Simulation summary

cubic TiH2, -3% (001) biaxial strain; DFT (LDA); average DOS within approximately ±0.2 eV of the Fermi level 0.374 states/eV per atom; mean carrier speed at the Fermi energy 2.503 10⁵ m/s; free-carrier plasma energy averaged over all directions 3.135 eV; ωp (basal plane) 3.266 eV; intraband plasma frequency ωp (E ∥ c) 2.856 eV; orientationally averaged ρλ figure of merit 15.17 10⁻¹⁶ Ω m²
fcc Cu, at a pressure of 3 GPa; DFT-r2SCAN; average DOS within approximately ±0.2 eV of the Fermi level 0.283 states/eV per atom; mean carrier speed at the Fermi energy 11.44 10⁵ m/s; free-carrier plasma energy averaged over all directions 9.324 eV; orientationally averaged ρλ figure of merit 6.508 10⁻¹⁶ Ω m² [experimental value: Cu (Fm-3m) at ambient pressure: plasma energy = 9 eV (approximate, Drude plasma energy)]
B2 YCu; DFT-PBEsol; average DOS within approximately ±0.2 eV of the Fermi level 0.582 states/eV per atom; mean carrier speed at the Fermi energy 5.840 10⁵ m/s; arithmetic mean of the Voigt and Reuss shear moduli 37.84 GPa; Hill-averaged Young's modulus 97.65 GPa; C11 123.3 GPa; C12 54.75 GPa [experimental value: C11 = 113.4 GPa (300 K, experiment quoted from Morris et al. 2004), C12 = 48.4 GPa (300 K, experiment quoted from Morris et al. 2004)]
ZrNbSi2 in R-3m; PBEsol+SOC; average DOS within approximately ±0.2 eV of the Fermi level 0.546 states/eV per atom; mean carrier speed at the Fermi energy 3.806 10⁵ m/s
antifluorite Mg2Sn in Fm-3m, at 3 GPa; DFT-PBE (remark: doubtful); average DOS within approximately ±0.2 eV of the Fermi level 0.067 states/eV per atom
B2 PdCu in Pm-3m, +1.5% biaxial strain in the (110) plane; DFT-r2SCAN (remark: doubtful); average DOS within approximately ±0.2 eV of the Fermi level 0.568 states/eV per atom
CoTe in P6_3/mmc; DFT-r2SCAN (remark: doubtful); average DOS within approximately ±0.2 eV of the Fermi level 0.724 states/eV per atom
LiCd in Fd-3m, on the lattice of LiAl; PW91; average DOS within approximately ±0.2 eV of the Fermi level 0.299 states/eV per atom; mean carrier speed at the Fermi energy 10.96 10⁵ m/s
rocksalt InTe, -1% (111) biaxial strain; PW91; average DOS within approximately ±0.2 eV of the Fermi level 0.450 states/eV per atom; mean carrier speed at the Fermi energy 10.20 10⁵ m/s
ordered Sn0.25Si0.75 in P3m1, constrained to the GeSi3 lattice; DFT-r2SCAN; average DOS within approximately ±0.2 eV of the Fermi level 0.104 states/eV per atom
α-Sn in Fd-3m, +1.5% (110) biaxial strain; MS2; average DOS within approximately ±0.2 eV of the Fermi level 0.058 states/eV per atom
WMoN in I-4m2, constrained to the TiMoN lattice; DFT-PBEsol; average DOS within approximately ±0.2 eV of the Fermi level 0.639 states/eV per atom; free-carrier plasma energy averaged over all directions 5.313 eV; ωp (basal plane) 5.641 eV; intraband plasma frequency ωp (E ∥ c) 4.589 eV; orientationally averaged ρλ figure of merit 8.071 10⁻¹⁶ Ω m²; in-plane ρ0 × λ (⊥ c) 7.247 10⁻¹⁶ Ω m²
Nb2AlC MAX phase in P63/mmc, -4.5% biaxial strain in the (10-10) plane, other dimensions held; DFT-PBEsol; average DOS within approximately ±0.2 eV of the Fermi level 0.357 states/eV per atom; energy difference ΔE with respect to the unstrained lattice 90.38 meV/atom; ⟨σ∥⟩ (tension positive) -24.91 GPa
MoCo2Ag in P4/mmm; DFT-PBEsol; average DOS within approximately ±0.2 eV of the Fermi level 1.285 states/eV per atom; mean carrier speed at the Fermi energy 2.294 10⁵ m/s; arithmetic mean of the Voigt and Reuss shear moduli 80.90 GPa; Hill-averaged Young's modulus 218.0 GPa; C11 328.4 GPa; C12 167.1 GPa
hexagonal close-packed Y; DFT-PBE (remark: doubtful); average DOS within approximately ±0.2 eV of the Fermi level 1.985 states/eV per atom
Pt in Fm-3m; DFT-r2SCAN; average DOS within approximately ±0.2 eV of the Fermi level 1.742 states/eV per atom; mean carrier speed at the Fermi energy 4.293 10⁵ m/s; free-carrier plasma energy averaged over all directions 8.881 eV; orientationally averaged ρλ figure of merit 3.594 10⁻¹⁶ Ω m² [experimental value: plasma energy = 5.15 eV (fcc, optical)]
D022 VAl3 in I4/mmm; PW91; average DOS within approximately ±0.2 eV of the Fermi level 0.205 states/eV per atom; mean carrier speed at the Fermi energy 2.119 10⁵ m/s
AuCu3-type YIn3 in Pm-3m, at a pressure of 2 GPa; PW91; average DOS within approximately ±0.2 eV of the Fermi level 0.440 states/eV per atom
AlB2-type TiB2 in P6/mmm, +2.4% [1-100] uniaxial strain; DFT-PBE; average DOS within approximately ±0.2 eV of the Fermi level 0.129 states/eV per atom; free-carrier plasma energy averaged over all directions 3.385 eV; orientationally averaged ρλ figure of merit 24.64 10⁻¹⁶ Ω m²; energy difference ΔE with respect to the unstrained lattice 9.104 meV/atom; uniaxial stress (+ tensile, − compressive) 14.13 GPa
LaIrSi3 in I4mm, -2% (001) biaxial strain; DFT-r2SCAN; average DOS within approximately ±0.2 eV of the Fermi level 0.288 states/eV per atom; energy difference ΔE with respect to the unstrained lattice 10.93 meV/atom; ⟨σ∥⟩ (tension positive) -4.992 GPa
TaIrCo2 in P4/mmm; DFT-PBE; average DOS within approximately ±0.2 eV of the Fermi level 0.811 states/eV per atom; mean carrier speed at the Fermi energy 3.038 10⁵ m/s
CrB-type NiB, -1.2% (100) biaxial strain; revPBE; average DOS within approximately ±0.2 eV of the Fermi level 0.287 states/eV per atom; mean carrier speed at the Fermi energy 4.424 10⁵ m/s
TiHfCP in P3m1; DFT (LDA); average DOS within approximately ±0.2 eV of the Fermi level 0.597 states/eV per atom; mean carrier speed at the Fermi energy 2.897 10⁵ m/s
hcp Sr; DFT-PBEsol; average DOS within approximately ±0.2 eV of the Fermi level 1.369 states/eV per atom; mean carrier speed at the Fermi energy 2.466 10⁵ m/s; arithmetic mean of the Voigt and Reuss shear moduli 6.59 GPa; Hill-averaged Young's modulus 16.71 GPa; C11 21.28 GPa; C12 10.79 GPa [experimental value: Sr (Fm-3m): Young's modulus = 15.69 GPa (polycrystal, 298 K); Sr (α (A1), Fm-3m): shear modulus = 6.03 GPa (298 K)]
AgMo3 in Pm-3m; TPSS; average DOS within approximately ±0.2 eV of the Fermi level 0.603 states/eV per atom; mean carrier speed at the Fermi energy 6.343 10⁵ m/s
Hf2Au in I4/mmm; DFT (LDA); average DOS within approximately ±0.2 eV of the Fermi level 0.369 states/eV per atom; mean carrier speed at the Fermi energy 5.069 10⁵ m/s
AlB2-type YB2 in P6/mmm, -2.4% (0001) biaxial strain; DFT-r2SCAN; average DOS within approximately ±0.2 eV of the Fermi level 0.302 states/eV per atom; mean carrier speed at the Fermi energy 6.563 10⁵ m/s; free-carrier plasma energy averaged over all directions 5.487 eV; ωp (basal plane) 5.758 eV; intraband plasma frequency ωp (E ∥ c) 4.898 eV; orientationally averaged ρλ figure of merit 11.07 10⁻¹⁶ Ω m²
VTiC in R3m, constrained to the ZrTiC lattice; rev-vdW-DF2; average DOS within approximately ±0.2 eV of the Fermi level 1.127 states/eV per atom; mean carrier speed at the Fermi energy 2.222 10⁵ m/s
ZrMoC in I4_1md, constrained to the TiMoC lattice; optB88-vdW; average DOS within approximately ±0.2 eV of the Fermi level 0.545 states/eV per atom
ZrS in P4/nmm; DFT-r2SCAN; average DOS within approximately ±0.2 eV of the Fermi level 0.656 states/eV per atom; free-carrier plasma energy averaged over all directions 5.776 eV; ωp (basal plane) 6.812 eV; intraband plasma frequency ωp (E ∥ c) 2.696 eV; orientationally averaged ρλ figure of merit 9.522 10⁻¹⁶ Ω m²; in-plane ρ0 × λ (⊥ c) 7.231 10⁻¹⁶ Ω m²
MgGeP2 in P3m1; AM05 (remark: doubtful); average DOS within approximately ±0.2 eV of the Fermi level 0.190 states/eV per atom
V3Ge in Pm-3n, constrained to the V3Sn lattice; DFT-r2SCAN; average DOS within approximately ±0.2 eV of the Fermi level 1.338 states/eV per atom